Calculated properties

- monoclinic C6Br4S4 [No. 14]: PET-MAD-S 1.6+D3(BJ) (machine-learned potential) lowest ω_opt(Γ) (< 0 if imaginary) 20.26 1/cm
- monoclinic Ag5BiO5 [No. 12], +1.6% biaxial strain in the (001) plane: r²SCAN average DOS within approximately ±0.4 eV of the Fermi level 0.353 states/eV per atom, elastic strain energy 2.545 meV per atom, avg. in-plane stress (+ = tension) 1.835 GPa
- tetragonal Lu5FeAg4 [No. 123]: MACE-MPA-0 (machine-learned potential) incompressibility 66 GPa
- tetragonal Ru2CuAl4 [No. 139]: GGA-PBEsol incompressibility 140 GPa
- tetragonal Ba2InBi5 [No. 107], -3.6% uniaxial strain along [110]: HSE computed band gap 0.00 eV
- monoclinic Mg4Te2I3Br [No. 8]: EV93 directional harmonic mean hole mass ⟨1/mh*⟩⁻¹ 0.496 m_e
- tetragonal Sc2Ni9Ga [No. 123]: GGA-PBEsol elastic tensor component C12 135.3 GPa, elastic tensor component C13 152.5 GPa, elastic tensor component C33 232.4 GPa, elastic tensor component C44 111.6 GPa, VRH Poisson's ratio 0.312, longitudinal wave velocity of the polycrystalline aggregate 5.892 km/s
- monoclinic CoRuBr6 [No. 12]: rev-vdW-DF2 average DOS within approximately ±0.2 eV of the Fermi level 0.763 states/eV per atom, spin polarisation near the Fermi level -76.55 %, highest spin moment of any atom 1.179 Bohr magnetons
- Bi3Sb2Se2 [C2/m], on the lattice of Bi3Sb2Te2: BEEF-vdW computed band gap 0.00 eV
- Li2HgSnS2Se2 [Fmm2]: PET-MAD-S 1.6 (machine-learned potential) incompressibility 37 GPa
- D019 Fe3Ga, -3% biaxial strain in the (0001) plane: GGA-PBEsol (remark: doubtful) average DOS within approximately ±0.2 eV of the Fermi level 0.896 states/eV per atom, spin polarisation near the Fermi level 18.78 %, elastic strain energy 27.47 meV per atom
- rhombohedral CuCN2 [No. 166]: TM average volume per atom 10.0 Å³ per atom; vs measured: CuCN2 (Cmcm): volume 10.86 Å³/atom (diffraction)
- CaPd2SiP [I4mm], +0.5% uniaxial strain along [100]: MS0 average DOS within approximately ±0.2 eV of the Fermi level 0.415 states/eV per atom
- triclinic C12H18Cd2Cl4N6Se2 [No. 2]: DFT-LDA (remark: doubtful: it includes the strain energy of another functional's geometry) formation enthalpy -0.30 eV atom⁻¹
- orthorhombic InSnBi [No. 62], +1% biaxial strain in the (010) plane: r²SCAN lattice parameter a 9.765 Å, unit cell dimension b 3.255 Å, c lattice constant 11.26 Å, density 8.210 g cm⁻³, average nearest-neighbor distance 3.191 Å, min. Bi–1NN distance 3.160 Å
- triclinic Co8P8Te5Se3 [No. 1], -1% biaxial strain in the (001) plane: HSE lattice parameter a 5.660 Å, unit cell dimension b 5.764 Å, c lattice constant 11.51 Å, density 7.053 g cm⁻³, average nearest-neighbor distance 2.281 Å, min. Se–1NN distance 2.335 Å
- Ta3WB3 [R3m], at 6 GPa: r²SCAN relative volume variation -2.304 %
- PbZrO3 [Pbam], +2% biaxial strain in the (001) plane: HSE computed min. direct gap 3.869 eV, directional harmonic mean hole mass ⟨1/mh*⟩⁻¹ 0.643 m_e, elastic strain energy 7.331 meV per atom, avg. in-plane stress (+ = tension) 3.811 GPa
- M'-type LuTaO4: GGA-PBEsol strong-absorption onset (α = 10 μm⁻¹) 4.533 eV, 589 nm reflectivity 16.34 %, n(589 nm) 2.357, k (589 nm) 0.000, n(193 nm) 2.411, k (193 nm) 1.045
- hexagonal Pd3Co [No. 194]: mBEEF computed band gap 0.00 eV
- tetragonal RhNi4 [No. 139], -2% biaxial strain in the (001) plane: LDA+SOC average DOS within approximately ±0.2 eV of the Fermi level 1.771 states/eV per atom, highest spin moment of any atom 0.607 Bohr magnetons, maximum absolute site-resolved orbital moment m_orb 0.049 Bohr magnetons
- tetragonal Ta2Ru4CoNi [No. 123], -1% uniaxial strain along [001]: mBEEF computed band gap 0.00 eV
- hexagonal MnPdP [No. 189]: r²SCAN (remark: not the ground state) density 7.290 g cm⁻³, average nearest-neighbor distance 2.472 Å, lattice parameter a 6.416 Å, c lattice constant 3.686 Å, average of the 4 shortest interatomic distances from the Pd site 2.448 Å
- tetragonal Hf5RhCo4 [No. 123]: DFT-LDA average DOS within approximately ±0.2 eV of the Fermi level 0.996 states/eV per atom